First-principles data

* GeSi3 (space group C2/m): GFN1-xTB (tight binding) atomic volume 22.5 Å3/atom
* tetragonal VCd2Ge (space group P4/mmm, tetragonal): SevenNet-l3i5 (machine-learned potential) elastic tensor component C44 10.93 GPa, Voigt-Reuss-Hill Poisson ratio ν_VRH 0.429, v_L (polycrystal) 3.203 km/s, transverse elastic wave velocity in the polycrystal 1.131 km/s, Debye characteristic temperature from elastic data 144.7 K
* monoclinic Ge2OF2 (space group C2/m, monoclinic): r2SCAN+rVV10 effective mass of electrons 1.31 m0
* rhombohedral YSc2InN4 (space group R3m, rhombohedral), -3.6% biaxial strain parallel to (0001): DFT (PBEsol) ε_zz (z normal to the (0001) plane) 1.971 %
* Sr2TiSnO6 (space group P4/m), -1.5% biaxial strain in the (110) plane: rev-vdW-DF2 effective mass of electrons 0.44 m0
* Ag2PdSn (space group Pm), -3% uniaxial strain along [001]: r2SCAN meta-GGA electronic density of states near the Fermi level (within about 0.2 eV) 0.324 states/eV per atom
* monoclinic RuFe6 (space group C2/m, monoclinic), +3% uniaxial deformation along [010]: DFT-LDA electronic density of states near the Fermi level (within about 0.2 eV) 1.016 states/eV per atom, spin polarization around the Fermi energy 24.26 %, maximum local spin moment 2.322 μ_B
* double perovskite Ba2CaTeO6, under an applied pressure of 3 GPa: PET-OMat-S+D3(BJ) (machine-learned potential) atomic volume 14.7 Å3/atom
* monoclinic TiSi3O8 (space group P2/m, monoclinic): DFT (PBEsol) atomic volume 8.5 Å3/atom
* rhombohedral InGaO3 (space group R-3, rhombohedral): vdW-DF2 calculated lowest direct bandgap 1.574 eV; vs observed: InGaO3 (β-Ga2O3 type, C2/m): band gap = 3.3 eV (approximate)
* GeBiSbTe4, sheet: DFT (PBEsol) effective mass of electrons 0.09 m0
* rhombohedral SbGaAs2 (space group R3m, rhombohedral): DFT (PBEsol) (remark: without LO-TO splitting) highest optical phonon frequency at Γ 268 cm^-1
* cubic SrNbO3, -1.5% uniaxial deformation along [110]: DFT (PBE) atomic volume 13.3 Å3/atom; vs observed: unstrained SrNbO3 (Pnma): volume = 13.07 Å³/atom (diffraction)
* rhombohedral InGa2AlO6 (space group R3, rhombohedral): GW (G0W0 from PBE) calculated lowest direct bandgap 4.657 eV
* monoclinic W3SnSe5Te3 (space group Pm, monoclinic), -4.5% uniaxial deformation along [010]: PBE+D3(BJ) atomic volume 22.5 Å3/atom
* wurtzite SiGe (space group P63mc): DFT (PBE) Hill-averaged shear modulus G_H 55.04 GPa, modulus of elasticity (Hill average) 132.6 GPa, total-energy difference E − E_Imm2 24.34 meV/atom